As measured, SrTiN2 (P4/nmm) has a band gap of 1.63 eV (polycrystal, optical absorption edge). At the LDA level, SrTiN2 (space group P4/nmm) shows a computed band gap E_g of 0.72 eV.
At the r²SCAN+SOC level, ZnPtSr (100) (space group P4/nmm) (8.7 Å film) (remark: doubtful) shows a density of electronic states g(E) within roughly 0.2 eV on either side of the Fermi level of 0.368 states/eV per atom.
At the MACE-MPA-0 (machine-learned potential) level, MoZr5 (space group P4/mmm) shows a softest optical mode frequency at q = 0 (negative if unstable) of 55.38 cm⁻¹.
At the HSE06 level, SnCu2S2Se (110) (space group Cmc2_1) (5.8 Å film) (remark: doubtful: it includes the strain energy of another functional's geometry) shows an E_surf of 0.39 J m-2.